Simulation summary

formula & space group & system & functional & remark & result & experiment \\
\hline
Be1 Cs1 P1 & P6₃/mmc & - & sX-LDA & - & theoretical smallest direct gap 0.894 eV & - \\
SiP & R3m & at 4 GPa & rev-vdW-DF2 & - & V/N 18.6 Å^3/atom & SiP (Cmc21) at ambient pressure: volume = 20.64 Å³/atom (293 K, diffraction) \\
Hf1 P4 Sr2 Zr1 & P2/m & - & DFT (r2SCAN) & without LO-TO splitting & ω_max(Γ) 327 cm-1 & - \\
S3 Se1 Sn1 Sr2 & Ama2 & - & r²SCAN+rVV10 & - & heat of formation -1.65 eV atom⁻¹ & - \\
Ge2 Hf1 Nb1 Ta2 & Cmcm & - & rev-vdW-DF2 & doubtful: it includes the strain energy of another functional's geometry & formation energy referenced to the I4/mmm phases of HfTaGe and NbTaGe -6.848 meV atom⁻¹ & - \\
Cs1 Hg2 Li2 Rb1 Se4 & Cmm2 & - & RS-DDH & - & theoretical VBM–CBM gap 3.43 eV & - \\
O1 Si1 Sr3 & Imma & - & DFT (PBEsol) & - & incompressibility 51 GPa & - \\
Au1 S3 Sb1 & Cmc2₁ & - & r²SCAN+D3(BJ) & - & V/N 24.4 Å^3/atom & - \\
Mo2 W1 & P-1 & - & HISS & - & V/N 15.5 Å^3/atom & - \\
D022 VNi₃ & I4/mmm & uniaxial [001] strain of +1.6% & MEAM (force field) & - & lowest optical-branch frequency at the BZ center (negative for an imaginary mode) 73.30 cm-1 & - \\
Ga1 Si1 Zn4 & Pmmm & cell parameters taken from Zn₄GaAl & DFT (r2SCAN) & - & average distance from each atom to its closest neighbor 2.656 Å; ⟨dNN⟩ (Si site, 12-fold coordination) 2.775 Å & - \\
Al2 P2 S5 Se1 & Cm & - & r²SCAN+D3(BJ) & doubtful & hole eff. mass (directional harmonic avg.) 0.527 m_e & - \\
Ag3NiIn2 & Pm & - & DFT (r2SCAN) & - & V/N 17.5 Å^3/atom & - \\
V2TaSn & Cmcm & - & hybrid DFT (HSE06) & - & electronic DOS in a window of about ±0.2 eV centered on the Fermi energy 0.569 states/eV per atom & - \\
Cd1 Pb2 S4 Sn1 & R-3m & cell parameters taken from Pb₂CdSnSe₄ & hybrid DFT (HSE06) & - & theoretical smallest direct gap 1.077 eV & - \\
La2 N2 Zn1 & I4/mmm & - & DFT (PBEsol) & without LO-TO splitting & ω_max(Γ) 517 cm-1 & - \\